Simulation summary

PBEsol gives YGa2AlN4 [Pm] a calculated energy band gap of 1.29 eV.

PBE0 predicts that In2PN [P-4m2, No. 115] has a calculated energy band gap of 0.00 eV.

PBE predicts that lutetium niobate [I4_1/amd, No. 141] has a calculated energy band gap of 3.97 eV.

PBEsol predicts that a (100)-oriented CrFeAs surface [P4/nmm, No. 129] (d_slab = 7.1 Å) (remark: doubtful) has a calculated energy band gap of 0.00 eV. As measured, bulk CrFeAs (P-62m) has a band gap of 0 eV (metallic, no gap).

LDA predicts that a (001)-oriented silver carbonate surface [P2_1/m, No. 11] (d_slab = 9.8 Å) has a calculated energy band gap of 1.14 eV. In the lab, bulk Ag2CO3 (monoclinic, P21/m) shows a band gap of 2.5 eV.

PBEsol0 gives ScInN2 [R-3m, No. 166] a calculated energy band gap of 3.81 eV.

r²SCAN gives a (100)-oriented SrCaGe surface [Pnma, No. 62] (d_slab = 8.2 Å) a calculated energy band gap of 0.22 eV.

HSE06@PBE gives Ruddlesden–Popper Li2SrNb2O7 [Cmcm, No. 63] a calculated energy band gap of 3.73 eV.